Computed values

Bi3LiO4Br2 (space group Amm2) by hybrid DFT (HSE06) -> calculated smallest direct band-gap energy Eg,dir 3.92 eV
ZrLi2Br6 (space group Fddd) by DFT (r2SCAN) -> ΔEf -1.7 eV atom⁻¹
NbLuPb2O6 (space group R3), compare: mixture by LDA against the same mixture -> ΔE_LDA vs. competing-phase mixture 20 meV/atom
Cs2PdSe4 (space group Ibam) by r2SCAN+rVV10 -> ΔEf -0.8 eV atom⁻¹
Bi3Ag3Sr2S8 (space group R-3m) by DFT (r2SCAN) -> volume 24 Å³ per atom
Pd4Eu3Si4 (space group Immm) by DFT (r2SCAN) -> ΔEf -0.9 eV atom⁻¹
CoMnTiGe (space group P4_2/mmc) by DFT (r2SCAN) -> maximum atomic magnetic moment μ_max 2.85 μB, magnetic polarization J 0.71 T, magnitude of the spin polarization at the Fermi level 13 %, energy of the lowest non-ferromagnetic order relative to the ferromagnetic state 13 meV per magnetic atom
trigonal SbI3 by hybrid DFT (HSE06) -> calculated smallest direct band-gap energy Eg,dir 2.61 eV [expt.: band gap 2.3 eV]
α-GaCuO2 by hybrid DFT (HSE06) -> calculated Eg 2.5 eV [expt.: band gap 2.55 eV (powder, optical absorption)]
KPt4BeAs2 (space group P4/mmm) by DFT (r2SCAN) -> magnetic moment 0.0 μ_B/atom
La2SeS2 (space group P-3m1), compare: structure by PBE against the same structure -> energy with respect to the lower-energy polymorph reported for the trial (PBE) 9 meV/atom
FeCrB2O6 (space group R-3) by DFT (PBE) -> calculated smallest direct band-gap energy Eg,dir 0.36 eV
Cs2KOF (space group C2/m) by DFT (r2SCAN) -> magnetic moment 0.0 μ_B/atom
Os2Gd (space group P6_3/mmc) by DFT (PBE) -> ΔEf -0.2 eV atom⁻¹
AlW3Hf2 (space group R-3m) by DFT (r2SCAN) -> ρ 14.54 g/cm³, atomisation energy per atom 6.86 eV atom⁻¹, DOS(EF) 0.955 per eV per atom
RhFe3 (space group Pm-3n) by DFT (PBE) -> ρ 8.74 g/cm³, ΔE vs. competing phases 48 meV/atom, atomisation energy per atom 5.10 eV atom⁻¹, DOS(EF) 0.55 per eV per atom